At the PET-OMat-S (machine-learned potential) level, tetragonal V2CrMo [P4/mmm] shows a frequency of the lowest Γ-point optical mode (negative values denote imaginary frequencies) of 212.0 cm-1.
According to HSE06, WSn2S4Se2 [P-1] (C2/m order) has a calculated bandgap energy of 0.00 eV.
At the HSE06 level, orthorhombic PbAg2GeO4 [I222] (at 12 GPa) shows a calculated bandgap energy of 2.01 eV.
According to PBEsol, Y3Mg4Al2 [C2/m] (on the lattice of Y3In4Al2) has a DOS near EF (about ±0.2 eV) of 0.733 states/eV per atom.
At the HSE06+D3 level, hexagonal GaBN2 [P-6m2] (at 2 GPa) shows a cell length a of 2.906 Å, a length of lattice vector c of 6.713 Å, a density of 3.673 g/cm^3, a mean NN distance of 1.678 Å, a d_min(Ga–first shell) of 1.678 Å and a maximum first-shell bond length around gallium of 1.678 Å.
According to HSE06, trigonal Ga4AlBAs6 [P3m1] has a cell volume per atom of 21.3 Å3/atom.
At the r2SCAN level, tetragonal FeC4N6 [P42/mnm] shows a cell volume per atom of 13.6 Å3/atom.
In experiments on unstrained CuNbO3 (C2/m), the smallest direct gap is 2.09 eV (powder, diffuse reflectance). At the HSE06 level, monoclinic CuNbO3 [C2/m] (under uniaxial strain of +4.5% in the [100] direction, other dimensions fixed) shows a calculated minimum direct band gap of 2.378 eV, an E_strain of 9.547 meV per atom and a stress along the uniaxial loading direction (positive for tension) of 5.395 GPa.
At the rVV10 level, α-KrF2 [I4/mmm] (at 2 GPa) shows a CBM effective mass of 0.88 m₀.
According to PET-MAD-S 1.6 (machine-learned potential), trigonal AlBNP [P3m1] has an E_f of -0.63 eV/atom.
According to PBEsol+SOC, UZnGa [P63/mmc] has a calculated bandgap energy of 0.00 eV.
At the HSE06 level, cubic Mg4Hf4Cu3AgAu4 [P-43m] (remark: doubtful: it includes the strain energy of another functional's geometry) shows an E_f of -0.36 eV/atom.
At the r2SCAN+D3(BJ) level, triclinic C12H8N2S4 [P-1] shows a bulk modulus B of 16 GPa.
According to MS2, tetragonal BaCuO2 (barium cuprate) [P4/nmm] has a DOS near EF (about ±0.2 eV) of 0.230 states/eV per atom, a degree of spin polarisation around EF of -95.68 % and a largest local spin magnetic moment μ_spin of 0.628 μB.
According to HSEsol, Ir2Si [Fm-3m] has a DOS near EF (about ±0.2 eV) of 0.609 states/eV per atom and a mean magnitude of the group velocity on the Fermi surface of 8.252 10⁵ m/s.
In the lab, unstrained Sc2Se3 (Fddd) shows a band gap of 2.13 eV. According to HSE06, Sc2Se3 [Fddd] (+3% uniaxial strain along [001], other dimensions held) has a calculated bandgap energy of 1.50 eV.
According to MACE-MPA-0 (machine-learned potential), orthorhombic Li2SiTe3 [Imm2] (remark: without LO-TO splitting) has a top zone-centre optical mode of 360 cm-1.
According to HSE06, VZrS2Se2 [P-3m1] has a largest local spin magnetic moment μ_spin of 1.378 μB.
According to HSE06, rhombohedral GaAl2B2As5 [R3m] has a calculated bandgap energy of 1.02 eV.
At the HISS+SOC level, Ta4Cr2C3 [P3m1] shows a DOS near EF (about ±0.2 eV) of 0.282 states/eV per atom.
At the PBEsol level, Y2HgAl [P4/mmm] shows a frequency of the lowest Γ-point optical mode (negative values denote imaginary frequencies) of 82.91 cm-1.
At the PET-OMat-S (machine-learned potential) level, tetragonal Mn2NiGe [P4/mmm] shows a bulk modulus B of 120 GPa.
According to PBEsol, rhombohedral CuTiNS [R-3m] (at 16 GPa) has a DOS near EF (about ±0.2 eV) of 0.102 states/eV per atom.
At the vdW-DF2 level, triclinic FeSCl7 [P1] (remark: doubtful: it includes the strain energy of another functional's geometry) shows an E_f of -0.63 eV/atom.
According to MS2, tetragonal Sr2Y2O5 [P4/mmm] (remark: doubtful) has a hole effective mass mh* harmonically averaged over directions of 1.285 m₀.
At the r2SCAN+D3(BJ) level, monoclinic BiSeI (bismuth selenoiodide) [P21/m] (ε_biax = +0.5% in the (100) plane) (remark: doubtful) shows a hole effective mass mh* harmonically averaged over directions of 2.800 m₀.
According to LDA, orthorhombic MnRhAsO [Pmmn] (spiral magnetic structure, 90° turn angle) has a magnetization M of 0.00 μB/atom.
According to PBEsol, rhombohedral Zn3InBiSe6 [R3] has a CBM effective mass of 0.20 m₀.
At the r2SCAN level, cubic ScNi4Zn [F-43m] (ε_biax = -0.75% in the (001) plane) shows a DOS near EF (about ±0.2 eV) of 0.577 states/eV per atom, an E_strain of 1.125 meV per atom and a ⟨σ∥⟩ (tension positive) of -1.971 GPa.
According to MACE-MPA-0 (machine-learned potential), Ni3Cu2Ga [Cmmm] has a cell volume per atom of 11.7 Å3/atom.
At the SevenNet-0 (machine-learned potential) level, tetragonal Ti4CoAu [P4/mmm] shows a C44 of 39.88 GPa, a Poisson's ratio from the Hill-averaged bulk and shear moduli of 0.410, a longitudinal wave velocity of the polycrystalline aggregate of 4.934 km s⁻¹, a polycrystalline transverse sound velocity of 1.929 km s⁻¹ and a Debye temperature derived from elastic moduli of 260.2 K.
At the mBEEF level, cubic InZrCu4 [F-43m] shows a DOS near EF (about ±0.2 eV) of 0.572 states/eV per atom.